In experiments on Pd (Fm-3m) at ambient pressure, the resistivity is 10.8 μΩ cm (bulk value). DFT-PBEsol gives palladium (at 8 GPa) a resistivity ρ at 300 K of 7.1 micro-ohm cm. DFT-PBEsol predicts that RuCu (space group P-6m2, #187) has a resistivity ρ at 300 K of 14.9 micro-ohm cm. Experiment gives PdTe (P63/mmc) a resistivity of 61.7 μΩ cm (NiAs-type hexagonal, single crystal, 300 K, four-probe resistivity). DFT-PBEsol gives kotulskite (palladium monotelluride) a resistivity ρ at 300 K of 21.6 micro-ohm cm. DFT-PBEsol gives LuCu2Si2 (space group I4/mmm, #139) a resistivity ρ at 300 K of 9.5 micro-ohm cm. Measurements on unstrained Y2C (R-3m) find a resistivity of 446 μΩ cm (293 K). DFT-PBEsol predicts that diyttrium carbide (space group R-3m, #166) (+3% biaxial strain in the (0001) plane) has a resistivity ρ at 300 K of 70.2 micro-ohm cm. Experiment gives ZrB2 (P6/mmm) at ambient pressure a resistivity of 9.2 μΩ cm (298 K). DFT (r2SCAN) gives AlB2-type ZrB2 (space group P6/mmm) (at 5 GPa) a resistivity ρ at 300 K of 4.8 micro-ohm cm. When unstrained YNi2B2C (I4/mmm) is measured, the resistivity is 50 μΩ cm (polycrystal, 300 K, four-probe). DFT-PBEsol predicts that yttrium nickel borocarbide (space group I4/mmm, #139) (-3% biaxial strain in the (001) plane) has a resistivity ρ at 300 K of 31.5 micro-ohm cm. DFT-PBEsol gives fluorite-type niobium dihydride (+1.2% uniaxial strain along [001]) a resistivity ρ at 300 K of 11.6 micro-ohm cm. As measured, Ti2AlN (P63/mmc) has a resistivity of 34.3 μΩ cm (211 MAX phase, 300 K, sample b, residual resistivity ratio 2.8). DFT-PBEsol predicts that Ti2AlN MAX phase has a resistivity ρ at 300 K of 18.1 micro-ohm cm. When PtAl (P213) is measured, the resistivity is 51 μΩ cm (cubic chiral B20 (FeSi type), single crystal, 300 K, electrical transport). DFT-PBEsol predicts that B20 PtAl (space group P213) has a resistivity ρ at 300 K of 24.7 micro-ohm cm. DFT-PBEsol gives AuCu3-type YSn3 a resistivity ρ at 300 K of 21.2 micro-ohm cm. DFT-PBEsol predicts that MAX-phase niobium gallium carbide has a resistivity ρ at 300 K of 21.0 micro-ohm cm.